First-principles data

Ba₂Al₂Ge₃ in C2/m by r²SCAN => shear modulus 27.7 GPa, E-modulus 69.1 GPa, Poisson's coefficient ν 0.25, crystal density 4.69 g/cm3, bulk modulus B 45.4 GPa, universal anisotropy index A^U 0.43
hcp Rh in P63/mmc by r²SCAN => shear modulus 111 GPa, E-modulus 294 GPa, Poisson's coefficient ν 0.33, crystal density 12.4 g/cm3, bulk modulus B 281 GPa, universal anisotropy index A^U 0.47 [observed: Rh (Fm-3m): shear modulus 153 GPa, Poisson's ratio 0.26 (polycrystal, 295 K), density 12.41 g/cm³ (at STP); Rh (fcc, Fm-3m): Young's modulus 372 GPa, bulk modulus 276 GPa (298 K, annealed)]
Y3Cu2Ga in P4/mmm by r²SCAN => shear modulus 36.8 GPa, E-modulus 94.5 GPa, Poisson's coefficient ν 0.28, crystal density 5.98 g/cm3, bulk modulus B 73.0 GPa, universal anisotropy index A^U 0.09
β-hafnium oxyphosphate by r²SCAN => shear modulus 71.9 GPa, E-modulus 189 GPa, Poisson's coefficient ν 0.31, crystal density 5.50 g/cm3, bulk modulus B 167 GPa, universal anisotropy index A^U 0.73
BaIn2Ge2 in P-3m1 by r²SCAN => shear modulus 27.4 GPa, E-modulus 68.7 GPa, Poisson's coefficient ν 0.25, crystal density 5.97 g/cm3, bulk modulus B 46.2 GPa, universal anisotropy index A^U 0.53
La₃CuO in Pnma by r²SCAN => shear modulus 25.6 GPa, E-modulus 67.6 GPa, Poisson's coefficient ν 0.32, crystal density 6.74 g/cm3, bulk modulus B 63.4 GPa, universal anisotropy index A^U 0.13
MgHf₂In in P4/mmm by r²SCAN => shear modulus 48.4 GPa, E-modulus 123 GPa, Poisson's coefficient ν 0.28, crystal density 9.70 g/cm3, bulk modulus B 91.8 GPa, universal anisotropy index A^U 0.98
C₆H₁₂Cl₂MnN₄O₂ in P2₁/c by r²SCAN+rVV10 => shear modulus 5.5 GPa, E-modulus 14.8 GPa, Poisson's coefficient ν 0.35, crystal density 1.74 g/cm3, bulk modulus B 15.5 GPa, universal anisotropy index A^U 1.6
YNi₃Zn₉ in C2/m by r²SCAN => shear modulus 51.2 GPa, E-modulus 134 GPa, Poisson's coefficient ν 0.31, crystal density 7.76 g/cm3, bulk modulus B 117 GPa, universal anisotropy index A^U 0.76
Ti2CrCo in P4/mmm by r²SCAN => shear modulus 90.7 GPa, E-modulus 225 GPa, Poisson's coefficient ν 0.24, crystal density 6.23 g/cm3, bulk modulus B 144 GPa, universal anisotropy index A^U 0.04
Cs2MgH4 in I4/mmm by r²SCAN => shear modulus 12.1 GPa, E-modulus 29.3 GPa, Poisson's coefficient ν 0.22, crystal density 3.57 g/cm3, bulk modulus B 17.0 GPa, universal anisotropy index A^U 1.7
Ti₄AuIn₃ in P4/mmm by r²SCAN => shear modulus 63.5 GPa, E-modulus 159 GPa, Poisson's coefficient ν 0.26, crystal density 8.21 g/cm3, bulk modulus B 109 GPa, universal anisotropy index A^U 0.37
YRh8P2 in C2/m by r²SCAN => shear modulus 88.0 GPa, E-modulus 233 GPa, Poisson's coefficient ν 0.32, crystal density 9.96 g/cm3, bulk modulus B 218 GPa, universal anisotropy index A^U 0.57
MnBPO₄(OH)₂ in P3₁21 by r²SCAN+U => shear modulus 42.4 GPa, E-modulus 110 GPa, Poisson's coefficient ν 0.29, crystal density 3.03 g/cm3, bulk modulus B 88.7 GPa, universal anisotropy index A^U 0.15
ScGeTaO6 in P42nm by r²SCAN => shear modulus 115 GPa, E-modulus 296 GPa, Poisson's coefficient ν 0.28, crystal density 6.64 g/cm3, bulk modulus B 222 GPa, universal anisotropy index A^U 1.2
SrCaAs2O7 in P-1 by r²SCAN => shear modulus 35.2 GPa, E-modulus 89.7 GPa, Poisson's coefficient ν 0.27, crystal density 4.19 g/cm3, bulk modulus B 64.9 GPa, universal anisotropy index A^U 0.53